Simulation summary

1. ordered Cd0.5Zn0.5Se (space group P3m1): LDA cell parameter a 4.072 Å, lattice parameter c 6.756 Å, mass per unit volume 5.748 g cm⁻³, average nearest-neighbor distance ⟨dNN⟩ 2.461 Å, min. internuclear distance 2.410 Å
2. (110)-oriented AlAs surface, 6.1 Å film: r2SCAN+rVV10 (remark: doubtful: it includes the strain energy of another functional's geometry) surface energy 1.03 J/m²
3. GaP (space group I-4m2), germanium-for-phosphorus substitution, under +2.4% of biaxial strain in the (001) plane, 1 in 16: PET-OMat-S (machine-learned potential) substitutional energy 1.35 eV
4. (100)-oriented tetragonal ZrO2 surface, 5.4 Å film: revTPSS calculated lowest direct bandgap 2.798 eV; vs expt.: ZrO2 (tetragonal, P42/nmc): smallest direct gap 5.87 eV (film, nanostructure, 5 nm layers in Al2O3 nanolaminate, Al2O3 absorption subtracted, optical transmission and reflection)
5. (110)-oriented Mo surface, 20.1 Å film: r²SCAN workfunction 4.56 eV; vs expt.: work function 4.95 eV ((110) face)
6. (010)-oriented GeSi2N4 surface (space group P21/m), 6.0 Å film: PBE conduction band minimum below the vacuum level 4.60 eV
7. Zn2SiGeAs4 (space group I-4), neutral Si-on-Ge antisite, 40-atom cell, from the pure elements: PBE formation energy E_f -0.12 eV
8. Ga6InAs2Sb5 (space group R3m), neutral antisite antimony on the arsenic sublattice (next to 1 Ga and 3 In), 42-atom cell, from the pure elements: r²SCAN formation energy E_f 0.53 eV
9. NiCoSi4 (space group P4/mmm), neutral nickel-site vacancy, 24-atom cell: SCAN density of states within about 0.4 eV of the Fermi energy 0.221 states/eV per atom
10. (110)-oriented SrN2 surface (space group I4/mmm), 13.6 Å film: r²SCAN calculated VBM–CBM gap 0.00 eV
11. (001)-oriented TiO2 surface (space group Pnma), 4.5 Å film: PBE conduction band minimum below the vacuum level 4.27 eV; vs expt.: TiO2 (rutile, P42/mnm): electron affinity 3.9 eV (approximate)
12. GaAs, beryllium-for-gallium substitution, 1 in 27: PBE cell parameter a 5.744 Å, mean distance between the dopant and its 4 nearest neighbours 2.314 Å, change in cell volume per atom -1.179 %
13. (110)-oriented Ti5Te2Se2 surface (space group C2/m), 13.4 Å film: PBEsol surface energy 1.44 J/m²
14. 2H-Si0.5Ge0.5: HSE06@PBE calculated lowest direct bandgap 1.043 eV
15. Al5P2As2Sb (space group Imm2): PET-OMat-S (machine-learned potential) E_f -0.44 eV per atom
16. TiLi4O4 (space group Cmcm), neutral oxygen interstitial, 36-atom cell: PBE largest atomic shift in the host crystal 0.739 Å
17. ordered In0.5Ga0.5Se (space group P3m1), sheet, 2 layers: r²SCAN IP 5.95 eV
18. CdLi3 (space group Fm-3m): PBE (remark: doubtful: it includes the strain energy of another functional's geometry) E_f -0.18 eV per atom
19. Pt3IrGe2Si2 (space group Pm): PBEsol density of states within about 0.4 eV of the Fermi energy 0.265 states/eV per atom
20. NiFe4 (space group C2/m): LDA total magnetic moment per atom 2.19 μ_B/atom; vs expt.: Fe0.8Ni0.2 (alloy): saturation moment per atom 2.22 μB
21. (11-20)-oriented ordered Mg0.5Cd0.5S surface (space group P3m1), 10.2 Å film: PBEsol IP 6.25 eV
22. 4H-SiC (space group P63mc), nitrogen-for-carbon substitution (site 2 of 2), 1 in 16: LDA (remark: doubtful) total magnetization of the cell 0.187 μ_B, largest local magnetic moment (spin contribution) 0.013 μ_B
23. L12 Ag3Au (space group Pm-3m): PBE bulk modulus B0 103 GPa
24. ordered Ga0.5Al0.5N (space group Cm), neutral gallium-site vacancy (site 1 of 3), 36-atom cell, from the pure elements: LDA (remark: doubtful: it includes the strain energy of another functional's geometry) formation energy E_f 7.87 eV